Simulation summary

At the r2SCAN level, RhCuAl4 in #65 (external pressure of 5 GPa) shows a calculated energy gap of 0.00 eV.

According to PBEsol, In3NSb2 in #156 has a mass per unit volume of 6.046 g/cm3, an avg. NN distance rNN of 2.495 Å, a lattice parameter a of 4.207 Å, a c-axis lattice parameter of 10.79 Å and a mean distance d_avg of the 4 nearest atoms from the N site of 2.386 Å.

At the WC level, Ti3Ta2Nb2N7 in #160 (external pressure of 12 GPa) shows a N(E) within ~0.4 eV of EF of 0.409 states/eV per atom.

According to vdW-DF-cx, Hf3ZrO8 in #121 (uniaxial [001] strain of +2%) has a harmonic average of the effective mass of holes over crystal directions of 1.206 m0.

According to r2SCAN, Se in #12 (external pressure of 1 GPa) has a lattice parameter a of 6.866 Å, a b of 3.792 Å, a c-axis lattice parameter of 5.192 Å, a mass per unit volume of 5.824 g/cm3, an avg. NN distance rNN of 2.639 Å and a smallest first-neighbour distance of selenium of 2.616 Å. As measured, Se (phase not stated) at ambient pressure has a density of 4.79 g/cm³ (one of several solid forms).

At the MACE-MPA-0 (machine-learned potential) level, Li2NaPb in #225 shows a GH of 19.70 GPa, an E_VRH of 48.10 GPa, an elastic modulus C11 of 47.03 GPa, an elastic modulus C12 of 19.59 GPa, an elastic modulus C44 of 25.10 GPa and a polycrystalline Poisson's ratio ν (Hill average) of 0.221.

According to PBE, GeSSe in #9 (remark: doubtful) has a harmonic average of the effective mass of holes over crystal directions of 0.959 m0.

According to PET-OMAD-S (machine-learned potential), HfTi2W3N6 in #156 (-2% equibiaxial strain in (0001)) has a total energy per atom referenced to zero strain of 15.35 meV atom⁻¹ and an average in-plane stress (tensile positive) of -12.82 GPa.

According to PBE, MnGeN2 in #156 (+2% equibiaxial strain in (0001)) (remark: not the ground state; doubtful) has a net spin moment of 0.79 μB/atom.

At the PBE level, LiSi2 in P-3m1 shows a ρλ perpendicular to the c-axis of 15.21 10⁻¹⁶ Ω m² and a ρλ product along [001] of 15.41 10⁻¹⁶ Ω m².

According to PBE, Au4MnO4 in #121 (uniaxial [001] strain of -0.75%) has a volume of 16.3 Å3/atom.

According to PBE+D3(BJ), PdS2 in #61 has a lattice parameter a of 5.510 Å, a b of 5.576 Å, a c-axis lattice parameter of 7.120 Å, a mass per unit volume of 5.178 g/cm3, an avg. NN distance rNN of 2.164 Å and a smallest first-neighbour distance of palladium of 2.335 Å. In experiments on PdS2 (Pbca), a = 5.46, b = 5.541, c = 7.531 Å (powder, on the paper's own axes) and the density is 4.71 g/cm³ (orthorhombic).

At the WC level, CsCl-type NiAl (uniaxial [001] strain of -2.4%) shows a N(E) within ~0.2 eV of EF of 0.423 states/eV per atom and a mean Fermi speed of 7.270 10⁵ m/s.

At the PET-OMat-S (machine-learned potential) level, rock-salt ScP in Fm-3m (remark: without LO-TO splitting) shows an ω_max(Γ) of 272 cm⁻¹.

According to PBE, CuAl3 in #166 (biaxially strained by +1.5% in the (11-20) plane, cell otherwise fixed) (remark: doubtful) has a mean Fermi speed of 10.30 10⁵ m/s and an average in-plane stress (tensile positive) of 2.750 GPa.

At the PBEsol level, InGaAlAs3 in #8 (uniaxial [001] strain of -1%) shows a lattice parameter a of 13.62 Å, a b of 4.119 Å, a c-axis lattice parameter of 5.751 Å, a mass per unit volume of 4.953 g/cm3, an avg. NN distance rNN of 2.477 Å and a smallest first-neighbour distance of arsenic of 2.447 Å.

At the PBEsol level, Ba2AlTaO6 in #225 shows a low-frequency dielectric constant of 22.8.

At the vdW-DF-cx level, NbAs2 in #139 shows a N(E) within ~0.2 eV of EF of 0.465 states/eV per atom and a mean Fermi speed of 8.135 10⁵ m/s.

At the PBE0@PBE level, Al4P2AsSb in #25 (uniaxial [100] strain of +0.5%) shows a calculated minimum direct energy gap of 2.033 eV.

At the HSE06 level, KNCO in R3m shows a calculated energy gap of 5.78 eV.

According to PBE, InAl2Sb3 in #156 has a volume of 32.2 Å3/atom.

According to LAK, TiMoS2Se2 in #156 (in the WMoS2Se2 lattice) has a N(E) within ~0.2 eV of EF of 0.103 states/eV per atom.

At the MACE-MPA-0 (machine-learned potential) level, CuO in #131 ([110], [001] shear strain component = +4.5%) shows a total energy per atom referenced to zero strain of 1.087 meV atom⁻¹ and a shear stress τ of 0.680 GPa.

According to rev-vdW-DF2, NaInClBr in Amm2 has a mass per unit volume of 3.601 g/cm3, an avg. NN distance rNN of 2.864 Å, a lattice parameter a of 4.344 Å, a b of 4.221 Å, a c-axis lattice parameter of 12.74 Å and a mean distance d_avg of the 3 nearest atoms from the Na site of 2.913 Å.

At the PBE level, CrMoN2 in #25 (+2% equibiaxial strain in (001)) shows a calculated energy gap of 0.00 eV.

At the r2SCAN level, Sr3HfSn2O9 in #123 (in the Sr3HfTi2O9 lattice) shows a harmonic average of the effective mass of holes over crystal directions of 1.351 m0.

According to vdW-DF2, MgTiCo6C2 in P4/mmm (remark: doubtful: the average over energy may be far from the value at the Fermi level itself, and can even change the other way) has a N(E) within ~0.2 eV of EF of 0.431 states/eV per atom.

At the PBE level, Er2CoGe2 in #12 shows a volume of 19.3 Å3/atom.

According to PBE, TiFeH2 in #51 has a net spin moment of 0.28 μB/atom.

At the vdW-DF-C09 level, InAs in P4/mmm (on the lattice of InSb) shows a N(E) within ~0.2 eV of EF of 0.557 states/eV per atom.

According to r2SCAN, KAg2CoO3 in #62 has a net spin moment of 0.00 μB/atom.

According to PBE, Zr3Si2O10 in #139 (external pressure of 1.5 GPa) has a lattice parameter a of 3.476 Å, a c-axis lattice parameter of 24.85 Å, a mass per unit volume of 5.420 g/cm3, an avg. NN distance rNN of 2.110 Å and a mean distance d_avg of the 8 nearest atoms from the Si site of 2.080 Å.